Computed values

When silver aluminum sulfide (AgAlS2) in P3m1 (+0.5% (10-10) biaxial strain) is calculated with HSE, the volume is 18.5 Å³/atom. Experimentally, unstrained AgAlS2 (P3m1) has a volume of 18.14 Å³/atom (diffraction).
We ran MACE-MPA-0 (machine-learned potential) on lead(IV) sulfide (PbS2) in Pnnm and found that its volume is 28.5 Å³/atom.
When Be2Zn3S4Se in I-4m2 (+3.6% shear strain between [100] and [001]) is calculated with HSE, the calculated band gap is 3.82 eV.
When Cu3Sc2InO6 in C2/m is calculated with r²SCAN, the shear modulus (Hill average) is 41.76 GPa, the Young's modulus (Hill average) is 114.3 GPa, the highest zone-centre vibration of the computed cell is 686.8 cm⁻¹, the energy of mixing from CuInO2 and CuScO2 in the R-3m structure is 19.15 meV/atom, the Poisson's ratio (Hill average) is 0.369 and the longitudinal speed of sound in a polycrystal is 6.233 km/s.
When Pd2AgAu in P2/m is calculated with r²SCAN, the density is 13.37 g/cm³, the mean distance to the nearest neighbour is 2.829 Å, the mean distance from Ag to its 12 nearest neighbours is 2.832 Å and the mean distance from Au to its 12 nearest neighbours is 2.832 Å.
When antifluorite lithium oxide (+4.5% strain applied along the [001] axis) is calculated with BLYP, the volume is 8.7 Å³/atom. When unstrained Li2O (Fm-3m) is measured, the volume is 8.18 Å³/atom (diffraction).
We ran PET-MAD-S 1.6 (machine-learned potential) on Hf2ZnGa in Fm-3m and found that its volume is 17.7 Å³/atom.
We ran r²SCAN on ScSbO4 in Cmmm (-3% (010) biaxial strain) and found that its calculated smallest direct gap is 2.901 eV.
When GaAl2P2As in I-4m2 is calculated with mTASK (remark: doubtful), the electron effective mass is 0.35 m_e.
When MgCu2O4 in I41/a is calculated with GGA-PBEsol (remark: without LO-TO splitting), the highest zone-center phonon is 694 cm-1.
We ran GGA-PBEsol on Co3RhAs4 in Pm and found that its formation energy is -0.38 eV/atom.
When Ba2SrPd6Sn3 in C2/m is calculated with r²SCAN, the volume is 25.4 Å³/atom.
We ran PET-MAD-S 1.6+D3(BJ) (machine-learned potential) on PbSi4C5 in I-4m2 and found that its formation energy is 0.13 eV/atom.
We ran r2SCAN+SOC on Ba3SrZn2P2Sb2 in Pm and found that its formation energy is -1.08 eV/atom.
When half-Heusler ZrIrAs is calculated with SCAN+rVV10, the formation energy is -1.12 eV/atom.
We ran GAM on YRhNi2 in C2/m and found that its density of states within about 0.4 eV of the Fermi level is 1.136 states/eV per atom, its spin polarisation near the Fermi level is -49.54 % and its largest spin moment on one atom is 0.470 μB.